DFT results

We ran DFT-PBE on Ti2SrBaO6 in No. 6 (+2.25% uniaxial strain along [010]) (remark: doubtful: the cells may differ in a second way, such as a distortion that only some of them made, so their differences needn't come from the stated change) and found that its hole effective mass m_h* harmonically averaged over directions is 1.173 m_0. We ran DFT-PBE on Cd2Mg2S3Se in No. 65 and found that its distance from Cd to its farthest first-shell neighbor is 2.756 Å. We ran PBE0@PBE on InGaAlP3 in Imm2 (-2% biaxial strain in the (001) plane) and found that its calculated lowest direct bandgap is 2.888 eV. When Ti2HfSiO8 in No. 47 (at 5 GPa) is calculated with DFT-PBE, the hole effective mass m_h* harmonically averaged over directions is 2.237 m_0. When ZrSnMg2S2O4 in No. 87 is calculated with DFT (LDA), the formation energy from the elements is -1.98 eV atom⁻¹. When ordered Sn0.125Ge0.125Si0.75 in No. 1 (P1 order with 67% unlike pairs) is calculated with DFT-PBE, the V/N is 22.5 Å^3/atom. Experimentally, unstrained BaTiO3 (P4mm) has a highest zone-centre phonon of 519 cm⁻¹ (polycrystal, Raman). When tetragonal BaTiO3 in P4mm (+1% uniaxial strain along [001], other dimensions held) is calculated with DFT-PBE (remark: without LO-TO splitting), the highest optical phonon frequency at Γ is 571 cm⁻¹. When orthorhombic SiSe2 (+1.5% biaxial strain in the (001) plane) is calculated with CHGNet 0.3.0+D3(BJ) (machine-learned potential), the strain energy is 0.982 meV/atom and the average in-plane normal stress (+ tensile, − compressive) is 0.365 GPa. We ran DFT (LDA) on beta-TaNO and found that its shortest O nearest-neighbour distance is 2.001 Å and its distance from O to its farthest first-shell neighbor is 2.140 Å. We ran DFT-r2SCAN on TiHfSr2O6 in No. 38 (+2.4% uniaxial strain along [100], other dimensions held) and found that its average electron effective mass is 2.40 m_0. When wurtzite Si0.5Ge0.5 is calculated with DFT-r2SCAN, the V/N is 21.3 Å^3/atom. When Sc4Y3N7 in No. 12 (-1.2% biaxial strain in the (001) plane) is calculated with DFT-PBE, the distance from Y to its farthest first-shell neighbor is 2.432 Å and the lattice strain Δd/d_0 of the (001) planes is 0.649 %. We ran DFT-r2SCAN on NiCo3Si8 in No. 12 (+3% biaxial strain in the (100) plane) and found that its DOS near E_F (about ±0.4 eV) is 0.268 states/eV per atom, its strain energy is 26.44 meV/atom and its average in-plane normal stress (+ tensile, − compressive) is 10.72 GPa. We ran DFT (LDA) on MoCrC2 in No. 166 (-2% biaxial strain in the (0001) plane) and found that its magnetic moment per atom is 0.43 μ_B/atom. We ran PET-OMat-S (machine-learned potential) on InGa4As5 in R3m and found that its G_VRH is 33.33 GPa, its VRH Young's modulus is 83.38 GPa, its c11 is 104.6 GPa, its c12 is 33.01 GPa, its c13 is 27.73 GPa and its c33 is 116.4 GPa. We ran rev-vdW-DF2 on ordered W0.25Mo0.75Se2 in No. 187 (+1% biaxial strain in the (0001) plane) and found that its lattice strain Δd/d_0 of the (0001) planes is -0.456 %. We ran BLYP on Cu2Al3 in No. 164 and found that its DOS near E_F (about ±0.2 eV) is 0.272 states/eV per atom. When InSc2N3 in P-3m1 (+1.6% biaxial strain in the (0001) plane, other dimensions held) is calculated with DFT-PBE, the strain energy is 8.236 meV/atom and the average in-plane normal stress (+ tensile, − compressive) is 7.181 GPa. We ran DFT-PBEsol on ZrTi3O8 in P-4m2 (+0.75% uniaxial strain along [110]) and found that its V/N is 12.1 Å^3/atom. When PtGe4 in No. 125 is calculated with MACE-MPA-0 (machine-learned potential), the c44 is 22.91 GPa. We ran MACE-MPA-0 (machine-learned potential) on AlInCoRu in No. 99 and found that its V/N is 14.4 Å^3/atom. We ran DFT-PBEsol on SD-Li2PNO2 (+3% biaxial strain in the (010) plane, other dimensions held) (remark: without LO-TO splitting) and found that its highest optical phonon frequency at Γ is 1056 cm⁻¹. When a 2D sheet of ZrSe2 (+2.4% uniaxial strain along a shortest lattice vector, other dimensions held) is calculated with DFT-PBE, the strain energy is 4.563 meV/atom and the uniaxial stress (tension positive) is 1.444 N/m. We ran rSCAN on SnHfCs4Cl12 in No. 166 (remark: doubtful: it includes the strain energy of another functional's geometry) and found that its formation energy from the elements is -2.05 eV atom⁻¹.